Computed values

Task: estimate the r2SCAN result for rhombohedral Cu₃Al₂ (011̄5) [R3̄m].
Answer: γ_surf 1.23 J/m^2

Task: estimate the r2SCAN result for perovskite CaMnO₃ [Pnma] (face: (1 0 1)).
Answer: minimum surface energy among terminations of the (101) plane 0.86 J/m^2

Q: What does r2SCAN+rVV10 give for tetragonal SrAg₂SiS₄ (001) [I4̄2m]?
A: The γ_surf is 0.55 J/m^2.

Task: estimate the r2SCAN+rVV10 result for orthorhombic Zr₃SnC [Pnma] (non-spin-polarized).
Answer: ΔHf -0.70 eV per atom

Q: What does G0W0 from r2SCAN (with r2SCAN's spin-orbit coupling added) give for α-GaGeTe?
A: The computed G0W0+SOC direct band gap is 1.05 eV and the computed minimum direct gap minus fundamental gap from G0W0 with spin-orbit coupling is 0.00 eV.

Q: What does r2SCAN give for tetragonal Ti₅Si₄ (110) [P4₁2₁2]?
A: The γ_surf is 2.04 J/m^2.

Q: What does r2SCAN+rVV10 give for hexagonal MgIn₂N₂ [P6₃/mmc]?
A: The shear modulus G is 66 GPa and the tensile modulus is 167 GPa.

Task: estimate the r2SCAN+U result for monoclinic GdY₃Fe₄O₁₂ [Pm].
Answer: mass density 6.14 g/cm^3 and energy above the convex hull of competing phases 1 meV per atom

Q: What does r2SCAN+rVV10 give for tetragonal MgBeSn₂As₄ [I4̄2m]?
A: The total magnetic moment per atom is 0.00 μB per atom.

Q: What does r2SCAN give for orthorhombic PdAu₂Ga₃ [Pmc2₁]?
A: The ΔHf is -0.33 eV per atom.

Q: What does RPA, on RPBE's structures give for the (0001) surface of Ba3Co10O17 [R-3m] (sites: 1)?
A: The CH₃ adsorption energy (RPA) is 0.71 eV.

Task: estimate the the RPA on formation and cohesion (on r2SCAN's orbitals) result for rhombohedral ordered In₀.₅Ga₀.₅O [R3̄m] (remark: from fcc In).
Answer: RPA energy of formation ΔEf -1.65 eV per atom

Task: estimate the a fit to the RPA's screening (on r2SCAN's bands) result for scheelite SrWO₄ [I4₁/a].
Answer: reciprocal screening length 1.40 Å⁻¹

Task: estimate the HSE06 result for tetragonal ZnAl₂GeN₄ [I4̄2m].
Answer: computed minimum direct band gap 4.27 eV

Q: What does HSE06 give for tetragonal Ti₂Sn₃O₁₀ [P4̄2₁m]?
A: The volume per atom is 11.3 Å^3/atom.

Q: What does PBEsol give for monoclinic Ti₅TaC₅ [C2/m]?
A: The total magnetic moment per atom is 0.00 μB per atom.

Task: estimate the a hybrid's calculation of manganese's light (HSE06 ΔSCF on r2SCAN+U's structure, scaled to measurement) result for monoclinic MgAlO(PO₄) [P2₁/c].
Answer: luminescence energy of divalent manganese 1.795 eV

Q: What does r2SCAN give for CrSi2-type TaGe₂?
A: The incompressibility is 164 GPa.

Task: estimate the r2SCAN result for tetragonal Zr₄NiZn (332) [I422] (non-spin-polarized).
Answer: workfunction 3.88 eV

Q: What does r2SCAN give for rhombohedral Ba₂HgO₃ [R3̄m]?
A: The ΔHf is -2.10 eV per atom.

Task: estimate the an optimally tuned hybrid with spin-orbit coupling result for orthorhombic Cu₂SiS₃ [Cmc2₁].
Answer: computed electronic band gap 2.58 eV
As measured, Cu2SiS3 (Cc) has a band gap of 2.56 eV (powder).

Q: What does r2SCAN give for the (001) surface of Lu2ZrO5 [P1] (remark: may be polar)?
A: The γ_surf is 1.04 J/m^2.

Task: estimate the r2SCAN result for LaBiO2I2 [Pmma].
Answer: high-frequency dielectric constant ε∞ (r2SCAN) 5.52

Task: estimate the r2SCAN+rVV10 result for the (010) surface of Ag2CdSiTe3Se [Cm] (remark: perhaps lowered by a distortion).
Answer: γ_surf 0.50 J/m^2

Task: estimate the HSE06 (on a learned potential's structures, which DFT didn't relax again where its forces were small, with any size correction from that potential's own relaxations, and in HSE06's lattice) result for tetragonal ordered BaHf₀.₁₂₅Ti₀.₈₇₅O₃ [I4mm] (remark: here with no correction for the supercell's size).
Answer: HSE06 hybrid-functional diffusion barrier of oxygen vacancies along the easiest route 0.63 eV

Task: estimate the RPBE result for chalcopyrite ZnSnSb₂ (110) (remark: relaxed again to a volume 9% larger than its try's).
Answer: adsorption energy of atomic hydrogen at the GGA-RPBE level 0.15 eV

Q: What does r2SCAN give for orthorhombic Y₃WB₇ [Cmcm]?
A: The mass density is 6.64 g/cm^3, the energy above the convex hull of competing phases is -17 meV per atom, the E_coh is 6.42 eV per atom and the electronic DOS g(EF) is 0.12 per eV per atom.

Task: estimate the r2SCAN result for monoclinic Ag₅Au₄Zn₂ (100) [P2/m].
Answer: γ_surf 0.82 J/m^2

Task: estimate the r2SCAN+rVV10 result for tetragonal ErAgSb₂ [P4/nmm].
Answer: mass density 9.09 g/cm^3, energy above the convex hull of competing phases -10 meV per atom and electronic DOS g(EF) 0.26 per eV per atom

Task: estimate the r2SCAN+rVV10 result for orthorhombic ErUTe₄ [Imm2].
Answer: incompressibility 51 GPa

Q: What does r2SCAN give for Mn3Pt7 [C2/m]?
A: The total magnetic moment per atom is 0.00 μB per atom.

Q: What does r2SCAN give for orthorhombic TiTa₄B₆ [Cmmm]?
A: The ΔHf is -0.94 eV per atom.